First-principles data

TaWMo2 (Fm-3m) | PET-MAD-S 1.6 (machine-learned potential) | lowest optical phonon at the zone centre (negative if imaginary): 144.4 cm⁻¹
ZnCS3 (R-3c, rhombohedral) | r2SCAN | formation energy: -0.08 eV/atom
Ti3Mo3Al2 (R32, rhombohedral) | r2SCAN (remark: without LO-TO splitting) | highest zone-center phonon frequency: 337 cm-1
LaAl2Ge2 (P-3m1, trigonal) | PBEsol | lattice constant a: 4.282 Å | lattice constant c: 6.931 Å | density: 5.102 g/cm³ | mean distance to the nearest neighbour: 2.662 Å | shortest distance from La to its first shell of neighbours: 3.095 Å | longest distance from La to its first shell of neighbours: 3.095 Å; vs measured: a = 4.297, c = 7.013 Å (diffraction)
α-copper indium diselenide | PET-OMAD-S (machine-learned potential) | bulk modulus: 60 GPa; vs measured: bulk modulus 48 GPa (chalcopyrite)
fcc copper | PBE | volume: 12.1 Å³/atom; vs measured: volume 11.49 Å³/atom (180 K, diffraction)
RhTa3 (Pm-3m, cubic) | WC | density of states within about 0.2 eV of the Fermi level: 1.148 states/eV per atom | mean Fermi velocity: 3.736 10⁵ m/s
K3Na5S4 (P-43m, cubic) | PET-OMAD-S (machine-learned potential) | highest zone-centre vibration of the computed cell: 206.4 cm⁻¹